First-principles data

- BaSrZr2O6 (Amm2): SevenNet-l3i5 (machine-learned potential) heat of formation -3.2 eV/atom
- fcc Fe (Fm-3m): CHGNet 0.3.0 (machine-learned potential) (remark: not the ground state) volume 11 A^3/atom [lab value: volume 11.89 Å³/atom (diffraction)]
- NaCu2CrF7 (C2/c, No. 15): PBE+U largest on-site spin moment 2.950 μ_B
- 2H-WSe2 (P63/mmc), -0.5% biaxial strain in the (0001) plane: MACE-MPA-0+D3(BJ) (machine-learned potential) elastic strain energy 0.704 meV per atom, mean in-plane normal stress in the tension-positive convention -1.114 GPa
- AlBN2 (Pmm2), at 1 GPa: r²SCAN+D3(BJ) effective mass of electrons 0.47 m_e
- ordered Cd0.5Zn0.5Al2O4 (F-43m, No. 216): optB88-vdW effective mass of electrons 0.31 m_e
- ScAlSi2O7 (C2, No. 5), under biaxial strain of -1.5% in the (100) plane: DFT-PBE volume 11 A^3/atom
- rhombohedral perovskite KNbO3, uniaxial [0001] strain of -1%: LDA (VWN) theoretical direct band gap 3.244 eV